Cs-Rb-Pd compound CsRbPd in Pnma by DFT (r2SCAN) → energy of formation 0.07 eV per atom
Tc-Fe-Al compound Tc2FeAl in Fm-3m by DFT (PBE) → energy of formation -0.13 eV per atom
cobalt nickel boride CoNi4B5 in Cmcm by DFT (r2SCAN) → energy of formation -0.25 eV per atom
cesium manganese bromide Cs3MnBr5 in I4/mcm by r2SCAN+rVV10 → energy of formation -1.81 eV per atom
CoF4 in I-43m by DFT (r2SCAN) → energy of formation -1.76 eV per atom
Ni2O(PO4) in I41/amd by DFT (r2SCAN) → energy of formation -1.71 eV per atom
sodium manganese fluoride NaMn2F6 in Pc by r2SCAN+U → energy of formation -2.90 eV per atom
ordered Mg0.75Zn0.25Se in P-43m by r2SCAN+rVV10 → energy of formation -1.28 eV per atom
hafnium zirconium tin antimonide Hf3Zr2SnSb3 in Cmcm by DFT (r2SCAN) → energy of formation -0.61 eV per atom
KBrF4 (potassium tetrafluorobromate(III)) in I4/mcm by DFT (PBE) → energy of formation -1.67 eV per atom [experiment: formation enthalpy -967.4 kJ/mol (quoted from Shagalov's 2010 dissertation)]
VCl2 (vanadium dichloride) in C2/c by r2SCAN+U → energy of formation -1.51 eV per atom [experiment: VCl2 (CdI2 type, P-3m1): formation enthalpy -110 kcal/mol (298 K)]
Gd6PdGa2 in Immm by DFT (r2SCAN) → energy of formation -0.48 eV per atom
lithium nickel fluoride LiNiF4 in C2/m by r2SCAN+U → energy of formation -2.34 eV per atom
samarium zinc silicide SmZnSi in P63/mmc by DFT (r2SCAN) → energy of formation -0.74 eV per atom
Ti3HgH3 in Pm-3n by DFT (r2SCAN) → energy of formation -0.41 eV per atom
Fe-Zn-Al compound Fe2ZnAl5 in Pnnm, NSP calculation by DFT (r2SCAN) → energy of formation -0.11 eV per atom